Calculated properties

## Ga6PAs4Sb (space group Pmm2)
MN12-SX results
computed lowest direct bandgap: 1.033 eV

## monoclinic Ca5SrSb3At3 (space group Cm), at 6 GPa
r2SCAN results
computed lowest direct bandgap: 1.573 eV

## monoclinic antimony sulfobromide (SbSBr) (space group C2/m)
PBEsol+D3(BJ) results
computed lowest direct bandgap: 1.371 eV
experiment: SbSBr (SbSI type, Pnma): band gap 2.22 eV

## trigonal HgCd5S5Se (space group P3m1)
evGW0@r2SCAN results
computed lowest direct bandgap: 1.050 eV

## delafossite ScCuO2 (space group R-3m)
r2SCAN results
computed lowest direct bandgap: 2.514 eV
experiment: optical gap 3.88 eV (3-layer polytype, powder, UV-vis absorption spectra)

## orthorhombic Cd4Mg2S5Se (space group Pmm2)
PBEsol results
computed lowest direct bandgap: 0.513 eV

## rhombohedral ZnPdY2O6 (space group R-3)
MN12-SX results
computed lowest direct bandgap: 3.989 eV

## monoclinic ordered Mg0.25Cd0.25Hg0.25Zn0.25S (space group Pm)
GW (G0W0@r2SCAN) results
computed lowest direct bandgap: 2.402 eV

## cubic ordered Mg0.25Hg0.75S (space group P-43m)
HSE06 results
computed lowest direct bandgap: 1.328 eV

## orthorhombic BFCl2 (space group Cmcm), at 3 GPa
HSE06+D3 results
computed lowest direct bandgap: 6.635 eV

## monoclinic gallium(III) oxide
vdW-DF-cx results
computed lowest direct bandgap: 1.993 eV
experiment: smallest direct gap 4.9 eV (β, ARPES)

## tetragonal BiSeO (space group I4/mmm)
HSE06 results
remark: doubtful
computed lowest direct bandgap: 1.371 eV
hole eff. mass (directional harmonic avg.): 0.584 m0

## monoclinic Zn2MgSSe2 (space group Cm), using the CdZn2SSe2 cell parameters
HSE06 results
computed lowest direct bandgap: 2.801 eV

## rhombohedral ordered Hg0.25Cd0.75S (space group R3m), using the HgZn3S4 cell parameters
PBEsol results
computed lowest direct bandgap: 0.713 eV

## BaO (space group P63/mmc), at 2 GPa
HSE06 results
computed lowest direct bandgap: 3.434 eV
experiment: BaO (NaCl type, Fm-3m) at ambient pressure: smallest direct gap 3.98 eV (single crystal, 2 K, direct gap at X point)

## alpha-strontium metasilicate, (001) plane strained biaxially by +3.6%
HSE06 results
computed lowest direct bandgap: 6.245 eV

## rhombohedral sodium hydrogen selenide (NaHSe) (space group R3m)
HSE06 results
computed lowest direct bandgap: 3.579 eV

## ScYO3 (space group R-3)
HSE06 results
computed lowest direct bandgap: 6.332 eV

## LuTaS4 (space group C2/c), +0.5% uniaxial strain along [001]
MS0 results
computed lowest direct bandgap: 0.935 eV

## orthorhombic AlGaInAs3 (space group Pmm2)
r2SCAN+D4 results
computed lowest direct bandgap: 0.969 eV

## MgIn2SeS2Te (space group P1)
SOGGA11-X results
computed lowest direct bandgap: 3.831 eV

## wurtzite cadmium(II) oxide
HSE06 results
computed lowest direct bandgap: 1.125 eV
experiment: CdO (Fm-3m): smallest direct gap 2.29 eV (polycrystal, optical, degenerate n-type, annealed at 1000 C, Burstein shifted, photocurrent spectroscopy)

## LaTaN2O (space group Pmc21)
GW (G0W0@PBEsol) results
computed lowest direct bandgap: 2.247 eV
experiment: LaTaN2O (alloy, Imma): band gap 2.0 eV (optical measurement)

## orthorhombic PN2F5 (space group Immm)
HSE06+D3(BJ) results
computed lowest direct bandgap: 9.430 eV